Computed values

Formula; Space group; Method; Result; measured
orthorhombic barium cuprate (BaCuO2); Cmcm, #63; r2SCAN; electron effective mass along the c axis 0.99 m_e; -
monoclinic CsYAs2S7; C2, #5; r2SCAN+rVV10; "number of electrons in occupied 5p states per Cs atom 6.0; barycentre of the filled part of the Cs 5p band referenced to the valence band edge E_v -7.11 eV; number of electrons in occupied 4d states per Y atom 1.7; number of electrons in occupied 4s states per As atom 1.4; barycentre of the filled part of the As 4s band referenced to the valence band edge E_v -12.72 eV; number of electrons in occupied 4p states per As atom 2.7"; -
orthorhombic K2AgZnCl5; Cmc21, #36; r2SCAN+rVV10; average volume per atom 24.9 Å3/atom; -
tetragonal K2InAlSe4; I-4, #82; r2SCAN+rVV10; average volume per atom 29.7 Å3/atom; -
monoclinic AgCrO2F2; P21/m, #11; r2SCAN+U; "shear modulus 22.6 GPa; E-modulus 61.7 GPa; lateral contraction ratio ν 0.36; calculated density 5.11 g/cm³; bulk modulus (K) 70.5 GPa; universal anisotropic index 2.1"; -
CuCrHfSe4; Imma; r2SCAN; "mean Bader basin volume V_Bader of Cu 15.3 Å3; mean Bader basin volume V_Bader of Cr 11.0 Å3; mean Bader basin volume V_Bader of Hf 13.1 Å3; mean Bader basin volume V_Bader of Se 28.1 Å3"; -
ScCo4Zn; F-43m; r2SCAN; "ω_p 4.53 eV; Fermi-surface rms average of v_F 3.20 ×10⁵ m/s; resistivity–mean free path product (ρλ) 8.96 ×10⁻¹⁶ Ω m²; current spin polarisation P 25 %"; -
monoclinic Pd2SbTe2; C2/m, #12; r2SCAN; "PDOS(E_F) of palladium 4d orbitals per eV per atom of Pd 0.30; PDOS(E_F) of antimony 5s orbitals per eV per atom of Sb 0.093; PDOS(E_F) of antimony 5p orbitals per eV per atom of Sb 0.39; PDOS(E_F) of tellurium 5s orbitals per eV per atom of Te 0.033; PDOS(E_F) of tellurium 5p orbitals per eV per atom of Te 0.55"; -
monoclinic CuC10N3H9Cl2; C2, #5; r2SCAN+rVV10; average volume per atom 10.7 Å3/atom; volume 11.39 Å³/atom (293 K, diffraction)
tetragonal Sr2Rh4InSn3; P-4m2, #115; r2SCAN; "strontium electric field gradient (V_zz) 1.58 ×10²¹ V/m²; η of the EFG at Sr 0.10; unsigned quadrupole coupling constant (QCC) of Sr 11.6 MHz; highest Sr NQR frequency 1.94 MHz; indium electric field gradient (V_zz) -0.92 ×10²¹ V/m²; η of the EFG at In 0.00"; -
tetragonal MgCuSi; P4/nmm, #129; r2SCAN; "magnesium electric field gradient (V_zz) -0.86 ×10²¹ V/m²; η of the EFG at Mg 0.00; unsigned quadrupole coupling constant (QCC) of Mg 4.15 MHz; highest Mg NQR frequency 1.24 MHz; copper electric field gradient (V_zz) 0.32 ×10²¹ V/m²; η of the EFG at Cu 0.00"; -
monoclinic Ac2MgZrO6; P21/c, #14; r2SCAN shifted to the HSE06 gap; "refractive index extrapolated to infinite wavelength 2.01; high-frequency dielectric constant 4.05; 589 nm refractive index 2.05; optical anisotropy Δn in the long-wavelength limit 0.019; birefringence Δn at 589 nm 0.021; constringence 46"; -
Y3PSe2; P-3m1; r2SCAN; ΔE_f -2.03 eV atom⁻¹; -
tetragonal MgPt2Zn; P4/mmm, #123; r2SCAN; "spectral width of the hyperbolic regime 0.00 eV; average imaginary part of the interband relative permittivity (800–2500 nm) 24"; -
tetragonal YTiSi; P4/nmm, #129; r2SCAN; "number of electrons in occupied 4d states per Y atom 2.1; yttrium 4d band centre (filled states only, Fermi level at zero) -1.74 eV; number of electrons in occupied 3d states per Ti atom 2.9; titanium 3d band centre (filled states only, Fermi level at zero) -1.34 eV; number of electrons in occupied 3p states per Si atom 3.3; silicon 3p band centre (filled states only, Fermi level at zero) -2.32 eV"; -
monoclinic Y(OH)2I; P21/m, #11; r2SCAN+rVV10; "band gap pressure coefficient 32.7 meV/GPa; computed change in band gap per unit volumetric strain -1.06 eV; computed direct band gap deformation potential ∂E_g,dir/∂ln V -1.06 eV; bulk modulus (K) 32.6 GPa"; -
cubic ScMoFe4; F-43m, #216; r2SCAN; magnetization M 1.38 μB/atom; -
monoclinic Y6Bi5Te; C2/m, #12; r2SCAN+rVV10; "average QTAIM charge of Y 1.70 e; average QTAIM charge of Bi -1.75 e; average QTAIM charge of Te -1.48 e"; -
orthorhombic NiPdPtAl; Pmmm, #47; r2SCAN; "unscreened Drude plasma frequency ħω_p 4.57 eV; smallest principal value of unscreened ħω_p 4.15 eV; lowest plasmon frequency 17.91 eV; quasi-static Q_LSPR (−ε_1/ε_2) at 633 nm 0.24; absorptance averaged over the solar spectrum in the opaque limit 37 %; T_lum (film thickness 10 nm) 17 %"; -
Cs2Mg2BiSb; P4mm; r2SCAN+rVV10; electron effective mass 0.32 m_e; -
monoclinic PbGaPuO5; C2/c, #15; r2SCAN+U; "E_hull 117 meV per atom; calculated density 8.15 g/cm³"; -
beta-yttrium trialuminide; -; r2SCAN; average imaginary part of the interband relative permittivity (800–2500 nm) 35; -
tetragonal CaRhAs; I41md, #109; r2SCAN; average volume per atom 20.9 Å3/atom; -
CuScSe2; P21/c; r2SCAN; "m_e*[010] 0.62 m_e; electron effective mass at 19° from the normal to the ab plane 1.2 m_e; effective electron mass at 19° to the a direction 2.1 m_e"; -
monoclinic Cu3Ag; P21/m, #11; r2SCAN; "silver electric field gradient (V_zz) -0.79 ×10²¹ V/m²; η of the EFG at Ag 0.64"; -
monoclinic Ca2GaTaO6; P21/c, #14; r2SCAN shifted to the HSE06 gap; "principal refractive index at 589 nm (axis inclined 10° to c) 2.02; refractive index along the b axis at 589 nm 2.03; 589 nm index of refraction with vibration direction approximately normal to (100) 2.03"; -
tetragonal Sr5B4TeO14; P4/mnc, #128; r2SCAN; "average QTAIM charge of Sr 1.66 e; average QTAIM charge of B 2.40 e; average QTAIM charge of Te 3.41 e; average QTAIM charge of O -1.52 e"; -
CH2N4O; P41212; r2SCAN+rVV10 shifted to the HSE06 gap; "real part of the refractive index at 589 nm with the electric field perpendicular to c 1.73; index of refraction along c at a wavelength of 589 nm 1.60"; -
rhombohedral La2SbS; R-3m, #166; r2SCAN+rVV10; computed E_g^SOC 0.00 eV; -
tetragonal Rh2HfGa; P4/mmm, #123; r2SCAN; "number of electrons in occupied 4p states per Ga atom 2.3; gallium 4p band centre (filled states only, Fermi level at zero) -4.18 eV"; -
TaNb3Ru2; Cmmm; r2SCAN; "L* 85; color coordinate a* -1; CIE b* 4; colour coordinate C* (CIELAB) 4"; -
monoclinic C6H20Cl4N4; C2/m, #12; r2SCAN+rVV10; "m_n* at 4° to the bc-plane normal 2.8 m_e; m_e*[010] 4.8 m_e; electron mass 4° off the c-axis 11 m_e"; -